Simulation summary

HSE06 gives wurtzite beryllia in P63mc a calculated largest Eg near the Fermi energy of 9.637 eV and a calculated energy of the lowest unoccupied state relative to the highest occupied state of 9.637 eV. Experimentally, it has a band gap of 10.6 eV (wurtzite).

HSE06 predicts that Al4InBAs6 in P3m1 (remark: doubtful) has a calculated largest Eg near the Fermi energy of 0.308 eV.

B3LYP gives Se substituting for Cl (site 1 of 2) in Rb2ReFCl5 in I4mm (1 in 20) a calculated largest Eg near the Fermi energy of 2.114 eV, a calculated energy of the lowest unoccupied state relative to the highest occupied state of 2.114 eV, a total spin moment ms of the cell of 9 μB and a maximum spin magnetic moment on a single atom of 1.624 μB.

HSE06 predicts that a Hf dopant on a Nb site (6-fold site) in Nb2AlLuO8 in P1 (1 out of 6) has a calculated largest Eg near the Fermi energy of 2.729 eV, a calculated energy of the lowest unoccupied state relative to the highest occupied state of 2.729 eV, a total spin moment ms of the cell of 1 μB and a maximum spin magnetic moment on a single atom of 0.756 μB.

HSE06 predicts that CuRbC2 in P42/mmc has a calculated largest Eg near the Fermi energy of 3.128 eV and a calculated energy of the lowest unoccupied state relative to the highest occupied state of 3.128 eV.

HSE06 predicts that a neutral Ga vacancy defect (site 1 of 3) in ordered Ga0.75Al0.25P0.5As0.5 in Pm (32-atom supercell) has a calculated largest Eg near the Fermi energy of 1.304 eV, a calculated energy of the lowest unoccupied state relative to the highest occupied state of 0.000 eV and a maximum spin magnetic moment on a single atom of 0.234 μB.

BLYP predicts that a Bi dopant on a Sr site in Sr2AsI in R-3m (1 out of 14) has a calculated largest Eg near the Fermi energy of 1.196 eV and a calculated energy of the lowest unoccupied state relative to the highest occupied state of 0.051 eV.

r2SCAN predicts that a Zn dopant on a Ga site (site 1 of 3) in Al4Ga3N7 in Cm (1 out of 6) has a calculated largest Eg near the Fermi energy of 3.182 eV and a calculated energy of the lowest unoccupied state relative to the highest occupied state of 0.000 eV.

r2SCAN gives Hg5GaMg2Te8 in I-42m (long dopant–dopant distance) a calculated largest Eg near the Fermi energy of 0.225 eV and a calculated energy of the lowest unoccupied state relative to the highest occupied state of 0.000 eV.

HSE06 gives a Ge dopant on an In site (next to 3 As and 1 Sb) in ordered In0.25Al0.75As0.125Sb0.875 in P3m1 (1 out of 6) a calculated largest Eg near the Fermi energy of 0.270 eV and a calculated energy of the lowest unoccupied state relative to the highest occupied state of 0.000 eV.

HSE06 predicts that a neutral As vacancy defect (site 2 of 2) in ordered Ga0.5Al0.5P0.25As0.75 in Pmm2 (32-atom supercell) (remark: doubtful: a missing or small moment may come from starting with too little spin, or none) has a calculated largest Eg near the Fermi energy of 1.233 eV, a total spin moment ms of the cell of 0.000 μB and a maximum spin magnetic moment on a single atom of 0.000 μB.

HSE06 gives a neutral O interstitial defect in MgCa5S6 in C2/m (36-atom supercell) a calculated largest Eg near the Fermi energy of 3.593 eV and a calculated energy of the lowest unoccupied state relative to the highest occupied state of 3.593 eV.

r²SCAN+D3(BJ)-ATM predicts that neutral antisite Sr on the Sb sublattice in double perovskite InSr2SbO6 (40-atom supercell) has a calculated largest Eg near the Fermi energy of 2.670 eV and a calculated energy of the lowest unoccupied state relative to the highest occupied state of 0.023 eV. Experiment gives undoped InSr2SbO6 (P21/c) a band gap of 4.2 eV (powder, diffuse reflectance).

r2SCAN predicts that a neutral As vacancy defect in AsP3 in R3 (36-atom supercell) has a calculated largest Eg near the Fermi energy of 0.676 eV and a calculated energy of the lowest unoccupied state relative to the highest occupied state of 0.000 eV.

HSE06 gives a neutral La vacancy defect (site 1 of 2) in Al2FeLa3O9 in P-3m1 (45-atom supercell) (remark: doubtful) a calculated largest Eg near the Fermi energy of 2.570 eV.

HSEsol predicts that Cu2GeSeTe2 in Cmc21 (remark: doubtful) has a calculated largest Eg near the Fermi energy of 0.473 eV and a calculated energy of the lowest unoccupied state relative to the highest occupied state of 0.473 eV.